- tin(IV) sulfide (SnS2) (I-42d): r2SCAN+rVV10 energy of formation -0.41 eV/atom; vs lab value: SnS2 (P-3m1): formation enthalpy = -154 kJ/mol, or -0.532 eV/atom (298 K)
- Sc17OsMo3O36 (P1): r2SCANh energy of formation -3.36 eV/atom
- Mg2MnWO6 (P-1): DFT (r2SCAN) energy of formation -2.54 eV/atom
- Gd2Zr2N3 (C2/m): DFT (r2SCAN) energy of formation -1.60 eV/atom
- MgPd6Sb (Fm-3m): DFT (r2SCAN) energy of formation -0.46 eV/atom
- BaAg2MnV2O8 (P-3): HSE06+D3 energy of formation -2.06 eV/atom
- Y12Ni6In (Im-3): r2SCAN+rVV10 energy of formation -0.34 eV/atom
- SrAu11Ge (C2/m): DFT (r2SCAN) energy of formation -0.19 eV/atom
- Cu2Al2TeSe3 (C2): DFT (r2SCAN) energy of formation -0.66 eV/atom
- LuCu5 (F-43m): DFT (r2SCAN) energy of formation -0.18 eV/atom; vs lab value: formation enthalpy = -113 kJ/mol (give or take 0.02, by direct synthesis calorimetry)
- Mn4FeGe3 (P-6c2): DFT (r2SCAN) energy of formation -0.17 eV/atom
- rock-salt LaTe (Fm-3m): DFT-PBEsol energy of formation -1.60 eV/atom; vs lab value: formation enthalpy = -279.2 kJ/mol (298 K, Knudsen effusion mass spectrometry)